{"compound": "KIF₂", "space_group": "P6₃/mmc", "system": "-3% biaxial strain in the (10-10) plane", "method": "HSEsol", "calculated VBM–CBM gap [eV]": 2.9}
{"compound": "Sr2BiBr2", "space_group": "I4/mmm", "method": "GAM", "lowest zone-center optical phonon frequency (negative if imaginary) [1/cm]": 34.58}
{"compound": "Zn₂CdSe₂S", "space_group": "Cc", "method": "PET-MAD-S 1.6 (machine-learned potential)", "polycrystalline shear wave velocity [km/s]": 2.207, "elastic Debye temperature θD [K]": 257.0}
{"compound": "BaCu2O2", "space_group": "I41/amd", "method": "GGA-PBEsol", "remark": "doubtful", "static dielectric constant ε0": 16}
{"compound": "InZnRh₂", "space_group": "P4/mmm", "system": "on the lattice of Rh2ZnAl", "method": "GGA-PBEsol", "near-Fermi-level density of states (DOS, window half-width ≈ 0.2 eV) [states/eV per atom]": 0.279, "mean magnitude of the group velocity on the Fermi surface [10⁵ m/s]": 6.788}
{"compound": "PdZnP", "space_group": "F4̄3m", "method": "r2SCAN meta-GGA", "cell volume per atom [Å^3/atom]": 16}
{"compound": "ordered SrTe₀.₂₅Se₀.₇₅", "space_group": "P4/mmm", "method": "r2SCAN meta-GGA", "remark": "without LO-TO splitting", "highest phonon wavenumber at q = 0 (without LO–TO splitting) [1/cm]": 164}
{"compound": "Na2Mg2SbBi", "space_group": "P4mm", "method": "HSE06 hybrid DFT", "electron band mass [mₑ]": 0.10}
{"compound": "alpha-GeTe", "space_group": "R3m", "system": "+1% biaxial strain in the (0001) plane", "method": "GGA-PBEsol", "remark": "doubtful: two programs disagree under PBEsol", "orientation-averaged phonon thermal conductivity at 300 K [W/(m·K)]": 3.772, "phonon thermal conductivity perpendicular to the c-axis at 300 K [W/(m·K)]": 4.092, "mean κ_lat of the monoisotopic crystal at T = 300 K [W/(m·K)]": 3.862, "experiment": "GeTe (rhombohedral, R3m): thermal conductivity 3.37 W/(m K) (polycrystal, 7.8e+20 carriers per cm³, 298 K, lattice part); unstrained GeTe (R3m): thermal conductivity 2.04 W/(m K) (lattice part)"}
{"compound": "InAl₈", "space_group": "I4/mmm", "method": "GGA-PBEsol", "remark": "doubtful", "near-Fermi-level density of states (DOS, window half-width ≈ 0.2 eV) [states/eV per atom]": 0.390}
{"compound": "TaBaN₂", "space_group": "R3̄m", "method": "RPA@r2SCAN", "ΔEf [eV/atom]": -1.0}
{"compound": "Li4ZrS4", "space_group": "I-42m", "method": "GGA-PBEsol", "static dielectric constant ε0": 7}
{"compound": "CaCs₂BrClI₂", "space_group": "Immm", "method": "r2SCAN meta-GGA", "average distance between Br and its 2 nearest neighbours [Å]": 2.871}
{"compound": "PtLa₂Se", "space_group": "P4/mmm", "method": "HSE06 hybrid DFT", "ΔEf [eV/atom]": -1.7}
{"compound": "Pd₇Ti", "space_group": "Fm3̄m", "system": "+1.5% biaxial strain in the (001) plane", "method": "r2SCAN meta-GGA", "remark": "without LO-TO splitting", "highest phonon wavenumber at q = 0 (without LO–TO splitting) [1/cm]": 230}
{"compound": "WZr₄HfN₆", "space_group": "P3m1", "method": "HSE06 hybrid DFT", "calculated VBM–CBM gap [eV]": 0.0}
{"compound": "millerite (NiS)", "method": "PET-OMAD-S (machine-learned potential)", "C44 [GPa]": 58.52, "ν_VRH": 0.309, "longitudinal wave velocity of the polycrystalline aggregate [km/s]": 6.299, "polycrystalline shear wave velocity [km/s]": 3.311, "elastic Debye temperature θD [K]": 466.6, "experiment": "NiS (P63/mmc): Debye temperature 373 K (calorimetric, low-temperature heat capacity)"}
{"compound": "AgGaSn2", "space_group": "P4/mmm", "method": "optPBE-vdW", "bulk modulus B [GPa]": 45}
{"compound": "HfMgO₃", "space_group": "Cmcm", "method": "mBEEF", "cell volume per atom [Å^3/atom]": 11}
{"compound": "Rb₅H₄Cl", "space_group": "Immm", "method": "HSE06 hybrid DFT", "lowest zone-center optical phonon frequency (negative if imaginary) [1/cm]": 28.75}
{"compound": "Al₃NiPtZnZr₃", "space_group": "P6̄", "method": "r2SCAN meta-GGA", "remark": "doubtful", "300 K lattice-scattering resistivity in the basal plane [micro-ohm cm]": 389.0, "phonon contribution to the c-axis resistivity at 300 K [micro-ohm cm]": 91.37, "electron-phonon coupling strength λ": 0.834, "electron mean free path λ (300 K) [nm]": 2.623}
{"compound": "MgCd2Zn2O5", "space_group": "Imm2", "method": "GGA-PBEsol", "remark": "without LO-TO splitting", "highest phonon wavenumber at q = 0 (without LO–TO splitting) [1/cm]": 559}
{"compound": "TiSi2C3", "space_group": "P3m1", "method": "GGA-PBEsol", "bulk modulus B [GPa]": 200}
{"compound": "HfRuSn", "space_group": "F-43m", "method": "GGA-PBEsol", "bulk modulus B [GPa]": 145}
{"compound": "SbP₃", "space_group": "R3", "method": "GGA-PBEsol", "maximum zone-centre phonon frequency ω_max of the modelled cell [1/cm]": 399.2}
{"compound": "KNaAl2Si2", "space_group": "P4mm", "method": "GGA-PBEsol", "remark": "without LO-TO splitting", "highest phonon wavenumber at q = 0 (without LO–TO splitting) [1/cm]": 386}
{"compound": "ordered Pb₂SnSTe₁.₅Se₀.₅", "space_group": "C2", "method": "PET-OMat-S (machine-learned potential)", "maximum zone-centre phonon frequency ω_max of the modelled cell [1/cm]": 157.5}
{"compound": "TlSiS₃", "space_group": "P3̄1m", "system": "+1.5% biaxial strain in the (0001) plane", "method": "HSE06+D3(BJ)", "cell volume per atom [Å^3/atom]": 22}
{"compound": "ordered Hg₀.₂Zn₀.₈Se₀.₈Te₀.₂", "space_group": "Imm2", "method": "HSE06 hybrid DFT", "cell volume per atom [Å^3/atom]": 25}
{"compound": "SnCoCa", "space_group": "P4/nmm", "method": "HSE06 hybrid DFT", "bulk modulus B [GPa]": 51}
{"compound": "InAu2Sb", "space_group": "Pm", "method": "r2SCAN meta-GGA", "remark": "without LO-TO splitting", "highest phonon wavenumber at q = 0 (without LO–TO splitting) [1/cm]": 142}
{"compound": "LaCu2GeSi", "space_group": "I4mm", "method": "HISS", "C33 [GPa]": 159.8, "C44 [GPa]": 88.70, "ν_VRH": 0.228, "longitudinal wave velocity of the polycrystalline aggregate [km/s]": 5.363, "polycrystalline shear wave velocity [km/s]": 3.183, "elastic Debye temperature θD [K]": 403.6}